optB88-vdW gives Al$_{2}$Ga$_{2}$NAs$_{3}$ in Pmm2 a heat of formation of -0.45 eV/atom.
GGA-PBEsol predicts that NbWRuNi in P$\bar{1}$ has a calculated band gap E$_{g}$ of 0.00 eV.
r²SCAN gives Ti$_{5}$CrSe$_{6}$ in P$\bar{3}$1m (remark: doubtful: it relaxed to a cell whose proportions differ from the given one's by over 8%) a N(E) within ~0.4 eV of E$_{F}$ of 0.759 states/eV per atom, a spin polarization around the Fermi energy of 2.67 %, a max. atomic spin moment m$_{s}$ of 3.834 Bohr magnetons and a ΔE$_{mix}$ vs. P63/mmc TiSe and P63/mmc CrSe of -2.554 meV/atom.
HSE gives Fe$_{2}$PtPd in P4/mmm a volume of 14.1 Å³/atom.
GGA-PBEsol predicts that ScPt$_{2}$Ga in I4/mmm has a heat of formation of -1.00 eV/atom.
PBEsol+D3(BJ) predicts that ordered Rb$_{0.5}$Li$_{0.5}$Cl in P4/nmm (+0.8% strain applied along the [001] axis) has a calculated min. direct gap of 5.032 eV.
r2SCAN+D3(BJ) predicts that BaScGeF in P4/nmm (+2% isotropic strain within the (110) plane) (remark: doubtful) has an ε$_{∞}$ (isotropic average) of 7.992 and a mean long-wavelength refractive index of 2.827.
HISS predicts that Mn$_{9}$CoPt$_{2}$ in P$\bar{3}$m1 (remark: not the ground state; doubtful: the run may have ended in a false, metastable or unconverged electronic or spin state) has a max. atomic spin moment m$_{s}$ of 4.007 Bohr magnetons.
MACE-MPA-0 (machine-learned potential) gives TiRhCuPb in F$\bar{4}$3m a lowest zone-centre optic mode frequency (negative when imaginary) of 106.1 1/cm.
Measurements on HfIr3 (Pm-3m) at ambient pressure find a volume of 15.23 Å³/atom (diffraction). vdW-DF-cx gives HfIr3 in Pm-3m (at 2 GPa) a volume of 15.1 Å³/atom.
RPA@r2SCAN gives InYO$_{2}$ in R$\bar{3}$m a heat of formation of -1.86 eV/atom.
MACE-MPA-0 (machine-learned potential) predicts that Sc2Co2RuIr in C2/m has an incompressibility of 162 GPa.
r²SCAN gives Mg$_{2}$Ti$_{4}$CN in P$\bar{3}$m1 an intrinsic resistivity at 300 K of 26.4 micro-ohm cm.
r²SCAN predicts that RuB in I41md has a ρλ perpendicular to the c-axis of 9.754 10⁻¹⁶ Ω m² and a ρ$_{0}$ × λ (∥ c) of 10.18 10⁻¹⁶ Ω m².
HSE predicts that Ba$_{2}$LaTaO$_{6}$ in R$\bar{3}$ ((0001) in-plane biaxial strain of -3%, no out-of-plane cell relaxation) has a calculated min. direct gap of 5.089 eV.
SevenNet-l3i5 (machine-learned potential) gives MgLu2RhO6 in R-3 a C44 of 44.22 GPa, a polycrystalline Poisson's ratio ν (Hill average) of 0.299, a polycrystalline longitudinal sound velocity of 4.851 km s⁻¹, a S-wave velocity of the polycrystalline material of 2.597 km s⁻¹ and a Debye temperature from elastic constants of 378.0 K.